DFT results

## VAl$_{12}$(001) surface (Im$\bar{3}$, No. 204), t$_{film}$ = 3.8 Å
r²SCAN+rVV10 results
work function Φ: 4.1 eV

## Y$_3$AgZn$_2$(110) surface (P4/mmm, No. 123), t$_{film}$ = 5.0 Å
r²SCAN+D3(BJ) results
electronic DOS in a window of about ±0.2 eV centered on the Fermi energy: 1.225 states/eV per atom

## Bi$_{12}$As$_4$SbS$_{23}$ (Cm, No. 8)
TM results
remark: doubtful: the moment doesn't fit the electron count, so bands are partly filled on this k-mesh
highest spin magnetic moment among all atomic sites: 0.165 Bohr magnetons

## In$_3$GaS$_4$ (Pm, No. 6), neutral S monovacancy (site 4 of 4), 32-atom supercell, referenced to the pure elements
DFT-LDA results
remark: doubtful: it includes the strain energy of another functional's geometry
E$_f$: 2.7 eV

## WMoSi4C6 (P3m1), Bi substituting for Si (site 1 of 4), 1 in 16
r2SCAN meta-GGA results
energy of substitution: 4.9 eV

## MgZr$_2$Sn(100) surface (I4/mmm, No. 139), t$_{film}$ = 8.6 Å
r²SCAN+D3(BJ)-ATM+SOC results
specific surface energy: 1.5 J m-2

## HfTiO$_4$ (I4$_1$md, No. 109)
RPA@r²SCAN results
formation energy: -3.4 eV per atom
experiment: HfTiO4 (orthorhombic alpha-PbO2 type, disordered, Pbcn): formation enthalpy = -2034 kJ/mol, or -3.513 eV/atom (powder, 298 K, oxide-melt solution calorimetry with tabulated oxide enthalpies)

## Cs$_2$SiH$_6$ (Fm$\bar{3}$m, No. 225)
DFT (PBEsol) results
computed E$_g$: 2.3 eV

## UOS (P4/nmm, No. 129), Br at the S position, sublattice concentration 1/8
r2SCAN meta-GGA results
remark: doubtful: it includes the strain energy of another functional's geometry
energy of substitution: 0.4 eV

## Ta$_4$B$_3$Sn (P6$_3$/mmc, No. 194)
r²SCAN+SOC results
electronic DOS in a window of about ±0.4 eV centered on the Fermi energy: 0.232 states/eV per atom

## Ba$_2$CrNbO$_6$ (Fm$\bar{3}$m, No. 225)
r2SCAN meta-GGA results
remark: not the ground state
total magnetic moment per atom: 0.3 μB per atom

## BaSi4O9 (P-6c2), Cd substituting for Si (6-fold site), 1 in 8
HSE06 hybrid DFT results
energy of substitution: 10.3 eV